When AlB3N3P (space group Imm2) (at 4.5 GPa) is calculated with rev-vdW-DF2, the computed smallest direct gap is 2.015 eV.

When ordered In0.5Al0.5P (space group P-4m2) is calculated with GW (G0W0@PBE), the computed smallest direct gap is 2.280 eV. As measured, In0.5Al0.5P (alloy, F-43m) has a smallest direct gap of 2.69 eV (film, 5 K).

We ran PBE on trigonal Te and found that its computed smallest direct gap is 0.191 eV. When it is measured, the band gap is 0.34 eV (300 K).

We ran PBE on Ca1 Cl1 H1 (space group P4/nmm) and found that its computed smallest direct gap is 3.910 eV.

We ran HSE06@PBE on As2 Cl2 Ge1 Si1 (space group C2) (under biaxial strain of +1.5% in the (001) plane) and found that its computed smallest direct gap is 1.784 eV.

We ran HSE06@PBE on Ge2 O8 Si1 Sn1 (space group C2) and found that its computed smallest direct gap is 4.755 eV.

We ran r2SCAN on ordered Sn0.25Ge0.75Se (space group Pm) (ε_[100] = -1%, uniaxial) and found that its computed smallest direct gap is 0.998 eV.

When As1 Nb2 O10 Ta1 (space group Pm) (16 GPa) is calculated with optB88-vdW, the computed smallest direct gap is 1.134 eV.

We ran HSE06@PBE on SnSi2C3 (space group P63mc) and found that its computed smallest direct gap is 3.442 eV.

When cristobalite-like GeSe2 (space group I-42d) (ε_[100] = -1.6%, uniaxial) is calculated with r2SCAN, the computed smallest direct gap is 2.070 eV. Experiment gives unstrained GeSe2 (P21/c) a band gap of 2.5 eV (crystalline).

We ran PBE on Ga1 La1 O6 Y2 (space group P3m1) and found that its computed smallest direct gap is 1.962 eV.

When Cl1 N1 Os2 P2 (space group Pc) (uniaxial ε_[010] = -2.25%, ε⊥ = 0) is calculated with LDA, the computed smallest direct gap is 0.531 eV.